Simulation summary

PBE predicts that orthorhombic tridymite (SiO2) (C222_1, #20) (remark: doubtful) has a hole mass (harmonic mean over directions) of 2.403 m_e.
PBE gives FeZn13 (C2/m, #12) (+2% biaxial strain in the (001) plane) a density of states within about 0.4 eV of the Fermi level of 0.318 states/eV per atom, a spin polarisation near the Fermi level of -11.31 %, a largest spin moment on one atom of 0.751 μB and a mean in-plane stress, positive in tension of 2.608 GPa.
rev-vdW-DF2 gives Ge2SbGaTe5 (P3m1, #156) (at 1 GPa) a density of states within about 0.2 eV of the Fermi level of 0.294 states/eV per atom.
PBEsol gives omega-phase Ti a density of states within about 0.2 eV of the Fermi level of 0.960 states/eV per atom, a mean Fermi velocity of 2.348 10⁵ m/s, a Drude plasma energy (mean over directions) of 3.272 eV, a Drude plasma energy (in the basal plane) of 3.267 eV, a Drude plasma energy (along c) of 3.284 eV and a resistivity times mean free path, ρλ (mean over directions) of 13.59 10⁻¹⁶ Ω m². In the lab, Ti (P63/mmc) shows a plasma energy of 2.52 eV (Drude fit by eye to infrared optical constants).
r2SCAN predicts that Al3C2Si (P6_3/mmc, #194) has a volume of 11.8 Å³/atom.
PBEsol gives Pt4Ni4Ge3Si5 (Pm, #6) a volume of 13.9 Å³/atom.
SevenNet-0 (machine-learned potential) predicts that Ni3Cu4Al5 (Cmm2, #35) (remark: doubtful: it relaxed to a cell whose proportions differ from the given one's by over 8%) has a lowest optical phonon at the zone centre (negative if imaginary) of -105.2 cm⁻¹.
PBE0@PBE gives GeSi2O6 (C222, #21) a calculated band gap of 7.34 eV.
PBE gives 1T-CrSe2 a magnetic moment of 0.74 μB/atom.
LDA predicts that PtTe2 (P-3m1) has a density of states within about 0.2 eV of the Fermi level of 0.424 states/eV per atom, a mean Fermi velocity of 6.074 10⁵ m/s, a Drude plasma energy (mean over directions) of 5.079 eV, a Drude plasma energy (in the basal plane) of 5.293 eV, a Drude plasma energy (along c) of 4.623 eV and a resistivity times mean free path, ρλ (mean over directions) of 14.88 10⁻¹⁶ Ω m². In experiments on PtTe2 (P-3m1), the plasma energy is 3.43 eV (in the basal plane, 10 K, Drude-Lorentz fit to infrared conductivity) and the plasma energy is 3.43 eV (in the basal plane, at 10 K, from infrared reflectivity, on a single crystal).
SevenNet-l3i5 (machine-learned potential) gives SiPb (Pm-3m, #221) an energy relative to the I-4m2 structure of -6.24 meV/atom.
PBE gives GaAlAsSb (R3m, #160) (+0.8% biaxial strain in the (0001) plane) a strain normal to the (0001) plane of -0.384 %.